DFT results

compound & symmetry & measured & method & remark & bulk elastic modulus [GPa] \\
\hline
Cs4BiSb3N4 & Cm & - & PET-OMAD-S (machine-learned potential) & - & 6 \\
Hg₂Zn₃SSe₄ & R3m & - & Stillinger-Weber (force field) & - & 64 \\
Na₃ClBr₂ & P3̄m1 & - & PBEsol & - & 23 \\
SrPbSn₂O₆ & Imm2 & - & SevenNet-0+D3(BJ) (machine-learned potential) & - & 152 \\
TaRhNiCu & I4̄m2 & - & MACE-MPA-0 (machine-learned potential) & - & 227 \\
Sr2Ag2NiO2Se2 & I4/mmm & - & r2SCAN & doubtful & 75 \\
LaAlS₂ & Pmn2₁ & - & PBEsol & - & 68 \\
Sr₃W₂O₉ & R3̄m & - & PBEsol & - & 122 \\
BiRhI₆ & C2 & - & rVV10 & - & 15 \\
Ag3VTe4 & P-43m & - & PET-OMAD-S (machine-learned potential) & - & 14 \\
RbGeSbBr₆ & P312 & - & optB88-vdW & doubtful: it relaxed to a cell whose proportions differ from the given one's by over 8% & 15 \\
TiNbMo₄ & F4̄3m & - & MACE-MPA-0 (machine-learned potential) & - & 209 \\
K₂MgGeO₄ & I4̄ & - & SevenNet-l3i5 (machine-learned potential) & - & 55 \\
YNi4In & F-43m & - & PET-OMat-S (machine-learned potential) & - & 130 \\
Mg₆AgGa₂ & P6̄2m & - & PET-OMat-S (machine-learned potential) & - & 47 \\
Y₂LaNi & P4mm & - & PET-OMat-S (machine-learned potential) & - & 43 \\
WC-type ruthenium monoboride & - & bulk modulus = 261 GPa (powder) & r2SCAN & - & 325 \\
Ti₇Au & P4/mmm & - & PET-OMAD-S (machine-learned potential) & doubtful: it relaxed to a cell whose proportions differ from the given one's by over 8% & 112 \\
KCe₂FeO₆ & R3̄ & - & r2SCAN & - & 68 \\
AgCu₂Pt & I4̄m2 & - & EAM (force field) & - & 138 \\
Cd2Si3GeO10 & P-1 & - & MACE-MPA-0 (machine-learned potential) & - & 145 \\
scandium vanadate & Cmcm & ScVO4 (zircon, I41/amd): bulk modulus = 178 GPa (300 K, high-pressure powder XRD) & SevenNet-0+D3(BJ) (machine-learned potential) & - & 82 \\
HfV3S3Se5 & P3m1 & - & rVV10 & - & 38 \\
BeZnCd₄Se₆ & Cm & - & HSE06 & - & 56 \\
BaZnGa₃ & I4mm & - & PET-OMat-S (machine-learned potential) & - & 42 \\
Mo₂RuNi & I4/mmm & - & PET-OMat-S (machine-learned potential) & - & 254 \\
CuAg₂Al₃O₆ & C2/m & - & PBEsol & - & 174 \\
Ca₄BaTe₅ & I4/mmm & - & PET-OMAD-S (machine-learned potential) & - & 37 \\
Sn₂SiGe₃ & P3m1 & - & PBEsol & - & 59 \\
Cs₂SrCdCl₆ & Fm3̄m & - & PBEsol+D3 & - & 33 \\
Pt₄Pd₄MgCd & C2/m & - & PET-OMat-S (machine-learned potential) & - & 167 \\
Cu₂GaAlSeS₃ & P1 & - & PBEsol & - & 85 \\